HSE06 gives HgVAsO6 (No. 149) a calculated least direct gap of 2.68 eV, a calculated band gap with spin-orbit coupling of 2.11 eV and a calculated least direct gap with spin-orbit coupling of 2.63 eV. HSE06 predicts that Na3ScRh2O6 (No. 12) has a calculated least direct gap of 3.56 eV and a calculated band gap with spin-orbit coupling of 3.51 eV. HSE06 gives CsK2LiCl4 (Cmcm) a calculated least direct gap of 6.47 eV and a calculated band gap with spin-orbit coupling of 6.45 eV. r²SCAN+rVV10 gives Fr2KDyCl6 (Fm-3m) (remark: 4f levels left out) a calculated least direct gap of 5.69 eV, a calculated band gap with spin-orbit coupling of 5.66 eV and a calculated least direct gap with spin-orbit coupling of 5.66 eV. HSE06 gives Gd2InSbO7 (No. 74) a calculated least direct gap of 3.95 eV and a calculated band gap with spin-orbit coupling of 3.95 eV. Measurements on Gd2InSbO7 (cubic pyrochlore, Fd-3m) find a band gap of 2.9 eV (powder, UV-visible absorption). HSE06 gives KAuPuS3 (No. 63) a calculated least direct gap of 1.46 eV. HSE06 predicts that ordered W0.75Mo0.25TeSe (No. 187) has a calculated least direct gap of 0.64 eV, a calculated band gap with spin-orbit coupling of 0.31 eV and a calculated least direct gap with spin-orbit coupling of 0.31 eV. HSE06 predicts that Mg2Co3CrS8 (No. 166) has a calculated least direct gap of 2.28 eV. HSE06 predicts that CdAu2F12 (C2/c) has a calculated least direct gap of 4.19 eV, a calculated band gap with spin-orbit coupling of 4.14 eV and a calculated least direct gap with spin-orbit coupling of 4.16 eV. GW (G0W0 from r²SCAN) gives YAgP2S6 (No. 163) a calculated least direct gap of 3.62 eV, a quasiparticle weight at valence top of 0.77, a quasiparticle weight at conduction bottom of 0.79, a calculated band gap with spin-orbit coupling of 3.53 eV and a calculated least direct gap with spin-orbit coupling of 3.61 eV. HSE06 predicts that C10H16Br6In2P2 (No. 6) has a calculated least direct gap of 4.61 eV and a calculated band gap with spin-orbit coupling of 4.50 eV. HSE06 predicts that GdScH2Cl4 (No. 187) has a calculated least direct gap of 4.21 eV. HSE06 predicts that RbErS2 (No. 166) (remark: 4f levels left out) has a calculated least direct gap of 4.03 eV. HSE06 gives BaSn3S4 (No. 63) a calculated least direct gap of 0.55 eV, a calculated band gap with spin-orbit coupling of 0.57 eV and a calculated least direct gap with spin-orbit coupling of 0.57 eV. HSE06 gives Ca(BF4)2 (calcium tetrafluoroborate) (No. 15) a calculated least direct gap of 10.65 eV and a calculated band gap with spin-orbit coupling of 10.65 eV. HSE06 gives C16H12CdCl2N4O2 (No. 15) a calculated least direct gap of 4.08 eV and a calculated band gap with spin-orbit coupling of 4.06 eV. HSE06 predicts that LiSrSeBr (No. 166) has a calculated least direct gap of 4.54 eV, a calculated band gap with spin-orbit coupling of 4.18 eV and a calculated least direct gap with spin-orbit coupling of 4.40 eV. HSE06 predicts that Pb4Eu3BiO14 (No. 166) has a calculated least direct gap of 2.57 eV. HSE06 gives CaMgHgF6 (No. 102) a calculated least direct gap of 5.35 eV, a calculated band gap with spin-orbit coupling of 4.88 eV and a calculated least direct gap with spin-orbit coupling of 5.23 eV. HSE06 predicts that C9H11N3O2S (P-1) has a calculated least direct gap of 2.93 eV and a calculated band gap with spin-orbit coupling of 2.80 eV. HSE06 predicts that AgBi2InSe5 (No. 36) has a calculated least direct gap of 1.39 eV, a calculated band gap with spin-orbit coupling of 1.05 eV and a calculated least direct gap with spin-orbit coupling of 1.05 eV. HSE06 gives Mn5Nb(PO4)6 (No. 1) a calculated least direct gap of 2.84 eV. HSE06 predicts that Rb3OBr (Pm-3m) has a calculated least direct gap of 1.61 eV and a calculated band gap with spin-orbit coupling of 1.60 eV. r²SCAN+rVV10 predicts that CsRbKSb (No. 164) has a calculated least direct gap of 0.70 eV and a calculated band gap with spin-orbit coupling of 0.55 eV. r²SCAN+rVV10 predicts that ordered Rb2AgSb0.5As0.5 (No. 38) has a calculated least direct gap of 1.47 eV and a calculated band gap with spin-orbit coupling of 1.45 eV. HSE06 gives KBe2MoF8 (No. 148) a calculated least direct gap of 5.35 eV. HSE06 predicts that RbNa3WO5 (C2/m) has a calculated least direct gap of 5.34 eV, a calculated band gap with spin-orbit coupling of 5.28 eV and a calculated least direct gap with spin-orbit coupling of 5.31 eV. HSE06 predicts that C9H6BrClS (No. 14) has a calculated least direct gap of 3.98 eV and a calculated band gap with spin-orbit coupling of 3.95 eV. HSE06 gives PbMnI4 (No. 12) a calculated least direct gap of 3.24 eV and a calculated band gap with spin-orbit coupling of 2.54 eV. HSE06 gives LiAgSnCl4 (Imma) a calculated least direct gap of 4.08 eV, a calculated band gap with spin-orbit coupling of 3.77 eV and a calculated least direct gap with spin-orbit coupling of 4.03 eV. HSE06 predicts that C13H12BF2N3 (P-1) has a calculated least direct gap of 2.63 eV and a calculated band gap with spin-orbit coupling of 2.56 eV. HSE06 gives Ra3Zr2S7 (No. 139) a calculated least direct gap of 1.60 eV, a calculated band gap with spin-orbit coupling of 1.37 eV and a calculated least direct gap with spin-orbit coupling of 1.52 eV.